Simulation summary

Zr23NbN12 (space group Pmm2, No. 25) / DFT (r2SCAN) / volumetric mass density: 6.80 g/cm³ / ΔE vs. competing phases: 11 meV atom⁻¹ / crystal binding energy relative to isolated atoms: 6.77 eV atom⁻¹ / total DOS at the Fermi energy: 0.42 per eV per atom
Ta6MnAl6 (space group R-3m, No. 166) / DFT (r2SCAN) / shear modulus of elasticity: 115 GPa / Young's modulus: 283 GPa
Zr2Cu (space group I4/mmm) / DFT (r2SCAN) / theoretical band gap: 0.0 eV [measured: band gap = 0 eV (a metal, no gap)]
MgCd2ZnS4 (space group I-42m, No. 121), (102) face / r2SCAN+rVV10 / surface energy per unit area: 0.6 J/m²
Sc2FeAl4Si2 (space group I4/mmm) / DFT (r2SCAN) / theoretical band gap: 0.0 eV
Ca32Ti7MoN32 (space group P1), (111) surface / DFT (PBEsol) / surface energy per unit area: 1.1 J/m²
HgCdTe2 (space group P-4m2), interstitial Si / r2SCAN+rVV10 / binding energy of an extra silicon atom to the host lattice: -2.41 eV / lattice volume expansion due to a single silicon interstitial: 32.5 Å³ / change in total cell magnetisation on addition of one silicon atom: 0.00 μ_B
WSi (space group P4/nmm) / DFT (r2SCAN) / volumetric mass density: 12.59 g/cm³ / ΔE vs. competing phases: 6 meV atom⁻¹ / crystal binding energy relative to isolated atoms: 6.55 eV atom⁻¹ / total DOS at the Fermi energy: 0.19 per eV per atom
GdPd5 (space group Cmmm), (111) surface / DFT (r2SCAN) / workfunction: 4.1 eV
InGa3N4 (space group Cm, No. 8) / DFT (r2SCAN) / atomic volume: 12 Å³/atom
Ta3B2 (space group P4/mbm, No. 127) / DFT-LDA / compression modulus: 289 GPa
MgAl2SiN4 (space group I-42m) / r2SCAN+U, scaled to measurement / r²SCAN+U emission energy Eem of Mn²⁺: 2.12 eV
alpha-ZrNBr / r2SCAN+rVV10 / formation energy per atom: -1.9 eV atom⁻¹
NbIrZn (space group P-62m, No. 189), (0001) face / DFT (r2SCAN) / surface energy per unit area: 2.1 J/m²
Re2Al (space group I4/mmm) / DFT (r2SCAN) / formation energy per atom: -0.3 eV atom⁻¹
rodolicoite (FePO4) / r2SCAN+U / maximum local moment m_max: 3.86 μ_B / spontaneous magnetization: 0.00 T / ferromagnetic stabilization energy relative to the lowest competing magnetic order: -16 meV per magnetic atom [measured: FePO4 (Pnma): ordered moment = 4.15 μB (for Fe, at 2 K, by neutron diffraction, on a powder)]
Hf3ZrN (space group Pmn21, No. 31) / DFT (r2SCAN) / compression modulus: 137 GPa
NaInSi2O6 (space group C2/c) / DFT (r2SCAN) / formation energy per atom: -2.6 eV atom⁻¹
CaCu2Zn9 (space group I41/amd, No. 141) / DFT (r2SCAN) / formation energy per atom: -0.2 eV atom⁻¹
Mg2HgCdS4 (space group I-42m, No. 121), (101) face / DFT (r2SCAN) / surface energy per unit area: 0.7 J/m²
Be7Sn8GeAs16 (space group I-4, No. 82) / r2SCANh / magnetic moment: 0.0 μ_B/atom
Na2Pb3Br8 (space group R-3m), (01-12) surface / r2SCAN+rVV10 / surface energy per unit area: 0.2 J/m²
BaNi2Cu3 (space group P6/mmm, No. 191) / DFT (r2SCAN) / volumetric mass density: 7.91 g/cm³ / ΔE vs. competing phases: 98 meV atom⁻¹ / crystal binding energy relative to isolated atoms: 3.75 eV atom⁻¹ / total DOS at the Fermi energy: 0.36 per eV per atom
zincblende GaAs / r2SCAN+rVV10 / elongation of the equilibrium crystal habit: 1 / flatness of the Wulff polyhedron: 1 / percentage of total facet area from the dominant form in the equilibrium morphology: 94 % / Wulff-averaged surface energy: 0.871 J/m² / formation energy E_f of 5 nm NPs: -0.281 eV atom⁻¹ / Wulff shape sphericity Ψ: 0.92 [measured: surface energy = 0.86 J/m² (zinc-blende, (110) face)]